Calculated properties

* AlN6Sc3Y2 [Cm]: AM05 volume per atom 12.0 Å^3/atom
* trigonal Te [P3221], +1.6% uniaxial strain along [1-100]: PBEsol+D3 (remark: without LO-TO splitting) highest-frequency Γ mode without LO–TO splitting 129 1/cm [lab value: unstrained Te (P3221): highest zone-centre phonon = 141 cm⁻¹ (Raman at room temperature)]
* Pb2HfSnO6 [Pmm2], -0.8% uniaxial strain along [100]: PET-OMAD-S (machine-learned potential) ΔE vs. the undeformed cell 0.599 meV/atom, tension-positive uniaxial stress -1.711 GPa
* Ba2O6TiZr [P4/mmm]: PW91 theoretical E_gap 1.76 eV [lab value: Ba2O6TiZr (alloy, Pm-3m): band gap = 3.3 eV (diffuse reflectance)]
* FeNO2Sr [P4/mmm]: PET-OMat-S (machine-learned potential) bulk modulus 103 GPa
* chromium thiobromide, sheet, -2.4% in-plane uniaxial strain perpendicular to the shortest lattice vector: PBE+U highest spin moment of any atom 2.966 μ_B
* rock-salt lanthanum monoselenide: CHGNet 0.3.0 (machine-learned potential) bulk modulus 72 GPa [lab value: bulk modulus = 74 GPa (powder, synchrotron X-ray diffraction in a diamond anvil cell)]
* C2Na2Pd [P-3m1]: DFT-PBEsol (remark: without LO-TO splitting) highest-frequency Γ mode without LO–TO splitting 1845 1/cm [lab value: highest zone-centre phonon = 1862 cm⁻¹ (powder, Raman)]
* BST 50/50 [P4/mmm]: GW (G0W0@PBEsol) theoretical E_gap 3.18 eV [lab value: Ba0.5Sr0.5TiO3 (alloy, Pm-3m): optical gap = 3.05 eV (film, spin-coated at 5500 rpm on Si(100), annealed 850 C, reflectance Tauc plot)]
* Lu3Ni4Sb4Y [P-43m], at 12 GPa: DFT-r2SCAN orientationally averaged effective hole mass (harmonic average) 0.249 mₑ
* Se8SiTi3 [C2/m], (100) plane strained biaxially by -2.4%: GFN1-xTB (tight binding) volume per atom 18.4 Å^3/atom
* O6RuSr2Ti [P4/mmm], at 2 GPa: DFT-HSE06 theoretical E_gap 0.00 eV
* CsCl-type InLa: DFT (LDA) volume per atom 28.6 Å^3/atom
* NbW [Cmmm]: SevenNet-l3i5 (machine-learned potential) bulk modulus 245 GPa
* Ge2SeTe [R-3m]: DFT-PBE lattice parameter a 4.132 Å, cell parameter along the c axis 20.18 Å, mass per unit volume 5.873 g/cc, ⟨dNN⟩ 2.889 Å, distance from tellurium to the closest atom in its first coordination shell 2.983 Å, maximum first-shell bond length around tellurium 2.983 Å
* FeI2P2Ta [P-6m2], (0001) plane strained biaxially by -0.8%: PBE+D3(BJ) net spin moment 0.21 Bohr magnetons per atom
* S8SiSn3 [R-3m]: DFT-r2SCAN theoretical E_gap 1.07 eV
* BrGaS [Pmmn], -3.6% [010] uniaxial strain: PBE+D3(BJ) ΔE vs. the undeformed cell 5.794 meV/atom, tension-positive uniaxial stress -2.211 GPa
* BiSbTl2 [P4/mmm], -1% [001] uniaxial strain: optB88-vdW electronic DOS in a window of about ±0.2 eV centered on the Fermi energy 0.485 states/eV per atom, average electron speed at the Fermi level 6.427 10⁵ m/s
* BaBiMnP [I4/mmm]: DFT-PBE highest spin moment of any atom 4.018 μ_B
* AgBrINa [R3m]: DFT-PBE C11 20.01 GPa, C12 20.89 GPa, C13 12.09 GPa, C33 27.29 GPa, C44 1.53 GPa
* BiInNi2 [Pmn21], (010) plane strained biaxially by +4.5%: DFT-PBE lattice parameter a 4.262 Å, cell parameter along the b axis 6.152 Å, cell parameter along the c axis 5.597 Å, mass per unit volume 9.986 g/cc, ⟨dNN⟩ 2.678 Å, distance from indium to the closest atom in its first coordination shell 2.625 Å
* Sn9Ge3O16 [C222], on the lattice of Sn9Pb3O16: PW91 theoretical E_gap 1.26 eV
* Sn2SSe3 [P-3m1], at 1.5 GPa: PBE+D3(BJ) volume per atom 23.6 Å^3/atom